## ordered Rb0.5K0.5HSO3 (space group P1), +1.5% uniaxial strain along [001]
DFT (r2SCAN) results
calculated band gap: 5.32 eV

## LaCrC2 (space group Amm2), spins parallel
SOGGA results
calculated band gap: 0.00 eV

## rhombohedral perovskite LaGaO3
DD-RSH-CAM results
calculated band gap: 6.62 eV
experiment: LaGaO3 (Pnma): band gap 4.4 eV

## Nb3Mo2Cu (space group Cmmm)
DFT (r2SCAN) results
calculated band gap: 0.00 eV

## CsPbInCl6 (space group P312), -0.75% biaxial strain in the (0001) plane
DSH results
calculated band gap: 6.36 eV

## Sr6AlGaO2 (space group I4/mmm)
HISS results
calculated band gap: 0.00 eV

## Hf3Zr3PtSb2 (space group P-62m), +2% biaxial strain in the (0001) plane, other dimensions held
optB88-vdW results
calculated band gap: 0.00 eV

## KCaHgSb (space group P-43m)
DD-r2SCANH results
calculated band gap: 1.48 eV

## SnI2 (space group Pnma)
HSE12s results
calculated band gap: 2.59 eV
experiment: SnI2 (C2/m): optical gap 2.57 eV (the direct exciton band, at 13 K, by polarised reflectivity, on a single crystal)

## Zr2TiCo2Si3 (space group Cmc21), +2% biaxial strain in the (001) plane
DFT-PBEsol results
calculated band gap: 0.00 eV

## LiCaLuF6 (space group P3), -0.8% uniaxial strain along [1-100]
hybrid DFT (HSE06) results
calculated band gap: 10.29 eV

## Fe2Ir4Pt3 (space group C2/m), on the lattice of Fe2Ir4Ni3
HISS results
calculated band gap: 0.00 eV

## Nb (space group Im-3m), -1.6% biaxial strain in the (110) plane
DFT (r2SCAN) results
calculated band gap: 0.00 eV
experiment: unstrained Nb (Im-3m): band gap 0 eV (a metal, no gap)

## CsCl-type YbIn
hybrid DFT (HSE06) results
calculated band gap: 0.00 eV

## cubic KNbO3
DFT (r2SCAN) results
calculated band gap: 1.93 eV

## wurtz-stannite AgCd2GaS4, -3.6% uniaxial strain along [001]
DFT (r2SCAN) results
calculated band gap: 1.67 eV
experiment: unstrained AgCd2GaS4 (orthorhombic, Pmn21): optical gap 2.15 eV (300 K)

## YIn5AlN7 (space group R3m), +2% biaxial strain in the (0001) plane
GW (G0W0 from PBEsol) results
calculated band gap: 0.97 eV

## Mn3GeTe4 (space group I-42m)
DFT (r2SCAN) results
remark: not the ground state
calculated band gap: 0.30 eV

## PdGeS (space group Pca21), +1.5% biaxial strain in the (010) plane
hybrid DFT (HSE06) results
calculated band gap: 0.42 eV

## W2B (space group I4/mcm), +1.8% shear strain between [001] and [100]
hybrid DFT (HSE06) results
calculated band gap: 0.00 eV
experiment: unstrained W2B (I4/mcm): band gap 0 eV (a metal, no gap)

## PtZn7Cd (space group Fmm2)
DFT (r2SCAN) results
calculated band gap: 0.00 eV

## ordered TaMn2Ge0.5Si0.5 (space group P4/mmm), on the lattice of V2Mn4GeSi
hybrid DFT (HSE06) results
calculated band gap: 0.00 eV

## Rb2Ge2PAs (space group P3m1)
hybrid DFT (HSE06) results
calculated band gap: 0.97 eV

## SrPb5Te6 (space group C2/m), +3% biaxial strain in the (001) plane
revPBE0 results
calculated band gap: 2.00 eV

## Hg3Zn3SSe5 (space group P3m1)
HSEsol results
calculated band gap: 0.44 eV

## ordered KAlSe1.5S0.5 (space group Pm), on the lattice of Rb2Al2Se3S
DFT (LDA) results
calculated band gap: 2.50 eV

## C3H5ClN2O (space group P21/c)
HSE06+D3 results
calculated band gap: 5.79 eV

## Cd2SnS3 (space group Pmmn), on the lattice of Pb2SnS3
TASK results
remark: doubtful: a control may not isolate what it is meant to, or may not be quite as described
calculated band gap: 1.22 eV

## In3BN3P (space group Cm)
hybrid DFT (HSE06) results
calculated band gap: 0.00 eV

## Mg2CdZnS4 (space group Cm), R3m order
hybrid DFT (HSE06) results
calculated band gap: 3.06 eV

## BaAsF (space group Cmcm)
DFT (LDA) results
calculated band gap: 0.00 eV

## LuBiC3N6 (space group R3), -2% biaxial strain in the (0001) plane
hybrid DFT (HSE06) results
calculated band gap: 3.81 eV